Computed values

| Compound | Space group | Case | Method | Remark | Calculated Eg^dir [eV] | experiment |
|---|---|---|---|---|---|---|
| CdPbSTe(11-20) surface | #160 | d_slab = 6.3 Å | DFT (PBEsol) | - | 1.957 | - |
| YInTeSe | R3m | (11-20) surface, 4.2 Å film | HSE06 hybrid DFT | - | 2.333 | - |
| diamond-cubic germanium | - | - | HSE06 hybrid DFT | doubtful: the result may owe much to the strain of another method's geometry | 0.338 | - |
| CaMgSi (calcium magnesium silicide) | #62 | (010) face, d_slab = 8.8 Å | DFT (PBE) | - | 0.423 | bulk CaMgSi (Pnma): band gap = 0.26 eV (photoemission) |
| Ga2Al2N3P(11-20) surface | #156 | d_slab = 5.0 Å | DFT-LDA | - | 1.408 | - |
| Li2PdO2 | #71 | - | PW91 | - | 1.850 | - |
| GaBP2(11-20) surface | #156 | d_slab = 5.2 Å | HSE06 hybrid DFT | - | 1.069 | - |
| cassiterite (tin(IV) oxide) | - | (100) face, d_slab = 4.8 Å | PBE+D3(BJ) | - | 1.673 | bulk SnO2 (rutile, P42/mnm): band gap = 3.8 eV (powder, UV-vis-NIR diffuse reflectance) |
| CuPt-ordered GaAlAs2(11-20) surface | - | d_slab = 12.1 Å | HSE06@PBE | - | 1.918 | - |
| Zn2SSe | #156 | - | GLLB-SC | - | 2.487 | - |
| ZnWO4 (zinc tungsten oxide) | #15 | - | r²SCAN0 | - | 5.813 | - |
| Bi2O2Te (bismuth oxytelluride) | #139 | (101) face, d_slab = 7.6 Å | DFT (PBEsol) | - | 1.118 | - |
| Sc3GaN4 | #139 | - | HSE06 hybrid DFT | - | 1.657 | - |
| KAgTe(100) surface | #129 | d_slab = 9.4 Å | PBE+D3(BJ) | - | 0.771 | - |
| BaPbSSe | #160 | - | HSE06@PBE | - | 2.318 | - |
| BiSbSTe2 | #160 | atomically thin sheet, 2-layer slab | PBEsol+D3(BJ) | - | 0.561 | - |
| InP (indium monophosphide) | - | slab model of the (110) surface, film thickness ~8 Å | GLLB-SC | - | 2.412 | - |
| CaMg2Sb2 | P-3m1 | - | HSE06@PBE | - | 1.980 | - |
| CsTlClI | P4mm | - | DFT (PBEsol) | - | 2.459 | - |
| InS (indium(II) sulfide) | #12 | - | HSE03 | - | 1.962 | InS (β, orthorhombic): smallest direct gap = 2.58 eV |
| anatase-type zirconium(IV) oxide | - | - | DFT (PBEsol) | - | 4.119 | ZrO2 (monoclinic, P21/c): smallest direct gap = 5.3 eV (electron energy loss spectroscopy) |
| CuPt-ordered Ga2PAs(11-20) surface | #160 | d_slab = 7.8 Å | PBE0@PBE | - | 2.920 | GaP0.5As0.5 (alloy, F-43m): smallest direct gap = 2.04 eV (polycrystal, 1e+17 carriers per cm³, 300 K, electroreflectance) |
| Ge7Si | C2/m | - | r2SCAN meta-GGA | - | 0.529 | - |
| In3PAs2(110) surface | #20 | d_slab = 17.1 Å | DFT (PBEsol) | - | 0.825 | bulk In3PAs2 (alloy, F-43m): band gap = 0.7 eV (0 K, transmission edge and photoluminescence) |